DFT results

Within PBEsol, rock-salt CrN (Fm-3m) (remark: not the ground state) is found to have a cell volume per atom of 8 Å³/atom. In experiments on CrN (Fm-3m), the volume is 8.92 Å³/atom (diffraction).

Within PBEsol, Mg$_{4}$Se$_{3}$Te (#8) is found to have a cell volume per atom of 28 Å³/atom.

OsCaBa$_{2}$O$_{6}$ (#225) was studied in rev-vdW-DF2, where its cell volume per atom equals 15 Å³/atom. Measurements on it find a volume of 14.60 Å³/atom (diffraction).

Within PET-OMat-S (machine-learned potential), Ni$_{4}$MgS$_{8}$ (#166) is found to have a cell volume per atom of 18 Å³/atom.

FeMgO$_{2}$ (#12) was studied in MACE-MPA-0 (machine-learned potential) (remark: not the ground state), where its cell volume per atom equals 10 Å³/atom.

Within PET-OMat-S (machine-learned potential), SnSiO$_{4}$ (#65) (+0.75% equibiaxial strain in (001)) is found to have a cell volume per atom of 10 Å³/atom.

Zn$_{2}$MgO$_{3}$ (#156) (-0.75% equibiaxial strain in (10$\bar{1}$0)) was studied in PET-OMat-S (machine-learned potential), where its cell volume per atom equals 12 Å³/atom.

BiSbTe$_{3}$ (#11) was studied in MACE-MPA-0+D3(BJ) (machine-learned potential), where its cell volume per atom equals 33 Å³/atom.

Within PBEsol, Ta (Im-3m) is found to have a cell volume per atom of 18 Å³/atom. In experiments on it, the volume is 18.01 Å³/atom (diffraction).

Al$_{4}$RhNi$_{2}$Co (#47) was studied in PBE, where its cell volume per atom equals 12 Å³/atom.

SnSi$_{3}$ (#156) was studied in vdW-DF-C09, where its cell volume per atom equals 24 Å³/atom.

CrB-type HfAl (Cmcm) (at 5 GPa) was studied in PET-OMAD-S (machine-learned potential), where its cell volume per atom equals 18 Å³/atom.

Within PBEsol, Na$_{3}$AsSe$_{4}$ (#217) is found to have a cell volume per atom of 24 Å³/atom.

Within LDA, YNaF$_{4}$ (#166) is found to have a cell volume per atom of 13 Å³/atom.

CdRbF$_{3}$ (#221) (-1.5% equibiaxial strain in (110)) was studied in CHGNet 0.3.0+D3(BJ) (machine-learned potential), where its cell volume per atom equals 18 Å³/atom.

Within MACE-MPA-0 (machine-learned potential), rhombohedral FeBiO$_{3}$ (+3% [0001] uniaxial strain) (remark: not the ground state) is found to have a cell volume per atom of 13 Å³/atom. Measurements on unstrained FeBiO3 (R3c) find a volume of 12.46 Å³/atom (298 K, diffraction).